La2ReO5 (space group I4/m) was studied in r²SCAN, where its rigidity modulus equals 61 GPa and its Young's modulus equals 160 GPa. tetragonal Gd2IrAu3Ga4 (space group #115) was studied in r²SCAN, where its average volume per atom equals 19 Å³/atom. Within r²SCAN+U, rhombohedral InGaF6 (space group #148) is found to have a density of 4.77 g/cm3. Within HSE, orthorhombic CuSi4P3 (space group #38) is found to have a theoretical energy band gap of 0.2 eV. Within r²SCAN, BaAlGeBi (space group I4/mmm) is found to have a formation energy of -0.6 eV/atom. triclinic P2S8 (space group #1) was studied in r²SCAN+D4, where its density equals 2.18 g/cm3 and its decomposition energy (negative if stable) equals 87 meV/atom. Within HSE, cubic BiRhTe (space group #198) is found to have a theoretical energy band gap of 0.4 eV. Within r²SCAN+rVV10, cubic Sr2AlRuO6 (space group #225) is found to have a density of 5.86 g/cm3, a decomposition energy (negative if stable) of -54 meV/atom and an atomization energy per atom of 5.83 eV/atom. Within r²SCAN+rVV10, PbCdSe2 (space group P63mc) (no spin) is found to have a density of 6.76 g/cm3 and an atomization energy per atom of 3.11 eV/atom. TlSe-type InGaSe2 (space group #140) was studied in r²SCAN, where its average volume per atom equals 26 Å³/atom. tetragonal FeNi2Pd (space group #139) was studied in r²SCAN, where its maximum on-site magnetic moment equals 3.25 Bohr magnetons, its saturation magnetic polarisation J_s equals 1.15 T, its magnitude of the spin polarisation P at the Fermi energy equals 66 % and its energy gain of the FM state over the most stable alternative spin configuration equals 113 meV per magnetic atom. orthorhombic Sr2Si (space group #62) was studied in the RPA on formation and cohesion (on PBEsol's orbitals), where its formation energy E_f at the RPA level equals -0.42 eV/atom and its cohesive energy in the random-phase approximation equals 2.87 eV/atom. Measurements on it find a formation enthalpy of -119.1 kJ/mol (powder, 298 K, Knudsen effusion mass spectrometry and weight loss). cubic CrMnOsGa (space group #216) was studied in r²SCAN, where its net magnetic moment μ equals 0.0 μB per atom. tetragonal AgCuBr2 (space group #122) was studied in HSEsol, where its formation energy equals -0.5 eV/atom. Within GGA-PBE, tetragonal NH4Br (space group #129) is found to have a formation energy of -0.5 eV/atom. When NH4Br (solid, Pm-3m) is measured, the formation enthalpy is -270.8 kJ/mol (298 K). Within r²SCANh, Li3BiO4 (space group P42/mnm) is found to have a formation energy of -1.7 eV/atom. Within r²SCAN+rVV10, cubic Cs2KYBr6 (space group #225) is found to have an average volume per atom of 39 Å³/atom. orthorhombic CsAlVF6 (space group #74) was studied in GGA-PBE, where its density equals 3.88 g/cm3, its decomposition energy (negative if stable) equals 6 meV/atom and its atomization energy per atom equals 4.91 eV/atom. Within r²SCAN, RbCu4S3 (space group P4/mmm) is found to have a formation energy of -0.5 eV/atom. cubic Laves phase YbNi2 was studied in r²SCAN, where its density equals 11.01 g/cm3, its decomposition energy (negative if stable) equals -35 meV/atom, its atomization energy per atom equals 4.09 eV/atom and its DOS at the Fermi level equals 1.66 per eV per atom. trigonal CdBrCl (space group #164) was studied in HSEsol, where its formation energy equals -1.1 eV/atom. cubic Laves phase CaPt2 was studied in r²SCAN, where its theoretical energy band gap equals 0.0 eV. tetragonal AgHgPd2Te2 (space group #99) was studied in r²SCAN+rVV10, where its rigidity modulus equals 18 GPa and its Young's modulus equals 51 GPa. Within r²SCAN+rVV10, tetragonal Ag2CdI4 (space group #121) is found to have an average volume per atom of 37 Å³/atom.